Within GGA-PBE, B2 PtAl (Pm-3m, No. 221) (remark: without LO-TO splitting) is found to have a highest Γ-point phonon frequency of 211 cm⁻¹.
Within LDA, MgZnSi2O6 (R3) is found to have a volume of 9 A^3/atom.
Within PBE+D3(BJ), W4Se7S (Cm, No. 8) ([001], [010] shear strain component = +2.25%) is found to have a hole conductivity effective mass (directional harmonic mean) of 0.824 m0, a strain energy of 2.595 meV atom⁻¹ and a shear stress of 1.889 GPa.
Sr3HfTi2O9 (P4/mmm) (at 12 GPa) was studied in r²SCAN0, where its calculated smallest direct gap equals 4.703 eV.
Within GGA-PBE, WMo2 (Fmmm) (on the lattice of NbMo2) is found to have a density of electronic states g(E) within roughly 0.2 eV on either side of the Fermi level of 0.590 states/eV per atom and a Fermi-surface average of vF of 6.869 10⁵ m/s.
An isolated sheet of ScSbSeTe2 was studied in GGA-PBE (remark: doubtful), where its E_vac − E_CBM equals 5.0 eV.
Within GGA-PBE, CuAu-ordered AlGaN2 is found to have a calculated smallest direct gap of 2.655 eV.
Within r²SCAN, B2 MgAg (using the MgMn cell parameters) is found to have a density of electronic states g(E) within roughly 0.4 eV on either side of the Fermi level of 0.269 states/eV per atom.
Pb2ScVO6 (P4/mmm, No. 123) was studied in GGA-PBEsol, where its mass density equals 8.111 g/cc, its mean nearest-neighbour distance equals 2.077 Å, its length of lattice vector a equals 3.982 Å, its c-axis length equals 7.829 Å and its average distance from the Sc site to its 6 nearest neighbors equals 2.036 Å.
Within MACE-MPA-0 (machine-learned potential), CuZn5O6 (P3m1, No. 156) is found to have an elastic tensor component C44 of 28.09 GPa.
Within r²SCAN, HfTiMo2Si8 (Pm) is found to have an enthalpy of formation of -0.3 eV atom⁻¹.
Within GGA-PBEsol, Sr2CrVO6 (P4/mmm, No. 123) (remark: not the ground state) is found to have an enthalpy of formation of -2.7 eV atom⁻¹.
Within GGA-PBEsol, Hf4CN (I-4m2, No. 119) (-2.25% (001) biaxial strain, out-of-plane dimension fixed) (remark: doubtful) is found to have a strain energy of 26.53 meV atom⁻¹.
Within GGA-PBEsol, Ca2ZnH6 (I4/mmm) is found to have an enthalpy of formation of -0.4 eV atom⁻¹.
Au5Sb (R32) (+1.6% biaxial strain in the (0001) plane, other dimensions held) was studied in PBE+D3(BJ), where its density of electronic states g(E) within roughly 0.2 eV on either side of the Fermi level equals 0.269 states/eV per atom.
ZrBr (R-3m, No. 166) (+1.6% isotropic strain within the (0001) plane) was studied in r²SCAN+rVV10 (remark: doubtful), where its density of electronic states g(E) within roughly 0.2 eV on either side of the Fermi level equals 0.152 states/eV per atom.
GeSi7C8 (P3m1, No. 156) (uniaxial strain ∥ [0001]: -2.25%, transverse dimensions constant) was studied in HSE06@PBE, where its calculated energy band gap equals 2.9 eV.
A sheet of MgCdCl4 (+1% uniaxial strain in its plane, at right angles to a shortest lattice vector) was studied in GGA-PBEsol (remark: without LO-TO splitting), where its highest Γ-point phonon frequency equals 330 cm⁻¹.
Within r²SCAN+D4, alpha-LiAlO2 (+2% isotropic strain within the (0001) plane) is found to have a volume of 8 A^3/atom. When unstrained LiAlO2 (P41212) is measured, the volume is 10.43 Å³/atom (345 K, diffraction).
rock-salt YS was studied in optB88-vdW, where its enthalpy of formation equals -2.4 eV atom⁻¹.
IrCu2Al3 (Fmm2, No. 42) was studied in r²SCAN, where its enthalpy of formation equals -0.3 eV atom⁻¹.
Ti2V2Si3Hf (Pmmm, No. 47) was studied in r²SCAN, where its density of electronic states g(E) within roughly 0.2 eV on either side of the Fermi level equals 0.691 states/eV per atom.
An isolated sheet of Sn2SSe3 was studied in GGA-PBEsol (remark: doubtful), where its E_vac − E_CBM equals 5.2 eV.
A sheet of In2SeS (+4% uniaxial strain in its plane, at right angles to a shortest lattice vector, other dimensions held) was studied in MACE-MPA-0 (machine-learned potential) (remark: without LO-TO splitting), where its highest Γ-point phonon frequency equals 257 cm⁻¹.
Within rVV10, SnSi3C2Ge2 (P3m1, No. 156) is found to have an enthalpy of formation of 0.2 eV atom⁻¹.
TiSiC2 (R3m) was studied in SCAN, where its calculated smallest direct gap equals 1.662 eV.
Within GGA-PBEsol, Sc4InYN6 (Cm, No. 8) is found to have a calculated energy band gap of 0.4 eV.
GaVGe2 (R3m, No. 160) (3 GPa) was studied in LDA, where its density of electronic states g(E) within roughly 0.2 eV on either side of the Fermi level equals 0.695 states/eV per atom and its Fermi-surface average of vF equals 4.322 10⁵ m/s.
Within r²SCAN, B2O3 (R-3c, No. 167) (+3% isotropic strain within the (0001) plane) is found to have a calculated smallest direct gap of 5.494 eV.
Al3B5As8 (Pm, No. 6) was studied in PBE+D3(BJ), where its enthalpy of formation equals 0.2 eV atom⁻¹.
TiCoCu2 (P4mm, No. 99) was studied in r²SCAN, where its density of states at the Fermi level equals 0.448 states/eV per atom and its Fermi-surface average of vF equals 3.474 10⁵ m/s.
Within GFN1-xTB (tight binding), W4S3Se4Te (Cm, No. 8) (remark: doubtful: it relaxed to a cell whose proportions differ from the given one's by over 8%) is found to have an effective mass of electrons of 0.63 m0.